r²SCAN predicts that CuSiSn₂Sr (space group I4mm) (remark: without LO-TO splitting) has a top optical phonon of 319 cm⁻¹.
WC predicts that KLaO₂ (space group R3m) has a theoretical band gap of 3.8 eV.
MS0 predicts that Cu2SiS3 (space group Imm2) has a volume of 17 Å³ per atom.
HSE predicts that RbCa2O6At (space group R-3) (remark: doubtful) has a hole mass (harmonic mean over directions) of 3.080 m_e.
r²SCAN+D3(BJ) predicts that ordered Ge₀.₄Sn₀.₆S₁.₄Se₀.₆ (space group P3m1) has a volume of 23 Å³ per atom.
DFT-LDA predicts that SrZnGeS4 (space group I-4) has a hole mass (harmonic mean over directions) of 1.393 m_e.
HSE gives ordered Na₀.₅Li₀.₅TaS₂ (space group P3̄m1) ((0001) plane strained biaxially by -0.5%) a theoretical smallest direct gap of 2.054 eV, an energy relative to the unstrained cell of 0.627 meV/atom and a mean in-plane stress, positive in tension of -1.229 GPa.
PET-OMat-S (machine-learned potential) gives ordered Rb₀.₅Na₀.₅ZnBi (space group P3̄m1) a bulk modulus of 21 GPa.
DFT-LDA gives Cd3Ga2 (space group P-3m1) an energy of formation of 0.1 eV per atom.
optB88-vdW predicts that Pd2InAl (space group P4/mmm) has a density of states within about 0.2 eV of the Fermi level of 0.339 states/eV per atom and a mean Fermi velocity of 8.459 10⁵ m/s.
rMS-RPBEl gives molybdenum mononitride (space group P6₃/mmc) ((101̄0) plane strained biaxially by +2.4%) a density of states within about 0.2 eV of the Fermi level of 0.383 states/eV per atom, an energy relative to the unstrained cell of 25.96 meV/atom and a mean in-plane stress, positive in tension of 17.01 GPa.
BEEF-vdW gives HfN₃V₂ (space group P6̄m2) a volume of 10 Å³ per atom.
r²SCAN predicts that HfO₈SiSn₂ (space group C2/m) has a volume of 11 Å³ per atom.
r²SCAN+rVV10 predicts that GaAlSeS (space group P3m1) has a theoretical band gap of 1.6 eV.
rVV10 gives rhombohedral Se (space group R-3) a lowest optical phonon at the zone centre (negative if imaginary) of 79.86 cm⁻¹.
MACE-MPA-0 (machine-learned potential) gives platinum diantimonide (space group Fm3̄m) a volume of 25 Å³ per atom. In experiments on PtSb2 (Pa-3), the volume is 22.28 Å³/atom (diffraction).